{"formula": "Cu3PSe4 (copper selenophosphate)", "sg": "No. 31", "case": "Bi on the P site (BiP), 1/4 substitution", "xc": "r2SCAN+rVV10", "computed max. energy gap near EF [eV]": 0.378, "computed occupied-unoccupied gap [eV]": 0.000, "measured": "undoped Cu3PSe4 (Pmn21): band gap 1.4 eV (powder, 295 K, diffuse reflectance)"}
{"formula": "SnGeSi2O8", "sg": "No. 81", "case": "neutral Ge antisite on the Si site (GeSi), 24-atom simulation cell", "xc": "TASK", "computed max. energy gap near EF [eV]": 5.660, "computed occupied-unoccupied gap [eV]": 5.660}
{"formula": "TaCr2", "sg": "Fd-3m", "case": "Re substituting for Ta, 1 in 8", "xc": "DFT (PBEsol)", "ΔE_sub [eV]": 0.72}
{"formula": "BaPd2Au4", "sg": "No. 139", "case": "neutral Au antisite on the Ba site (AuBa), 28-atom simulation cell", "xc": "OFR2", "remark": "doubtful", "DOS within ~0.4 eV of EF [states/eV per atom]": 0.459}
{"formula": "Ga4AlAs5", "sg": "Imm2", "case": "(100) surface, 4.0 Å film", "xc": "r2SCAN meta-GGA", "surface formation energy [J/m^2]": 0.60}
{"formula": "Cu2In2Sb", "sg": "No. 12", "xc": "BEEF-vdW", "DOS within ~0.2 eV of EF [states/eV per atom]": 0.345}
{"formula": "AgZnPS4", "sg": "No. 82", "case": "(100) face, t_film = 11.3 Å", "xc": "GAM", "remark": "doubtful: it includes the strain energy of another functional's geometry", "surface formation energy [J/m^2]": 0.24}
{"formula": "V6Ga2C", "sg": "No. 139", "case": "(101) face, t_film = 4.4 Å", "xc": "r2SCAN meta-GGA", "vacuum work function [eV]": 4.20}